## LuLiSeTe [P3m1]
PBEsol results
atomic volume: 27 A^3/atom

## SnPbTe<sub>2</sub> [R3m]
LDA results
atomic volume: 32 A^3/atom

## Fe<sub>3</sub>Ge [Pm-3m]
BEEF-vdW results
atomic volume: 12 A^3/atom
measured: Fe3Ge (P63/mmc): volume 12.21 Å³/atom (diffraction)

## SnRhCo<sub>2</sub>Y<sub>2</sub> [C2/m]
PBEsol results
atomic volume: 17 A^3/atom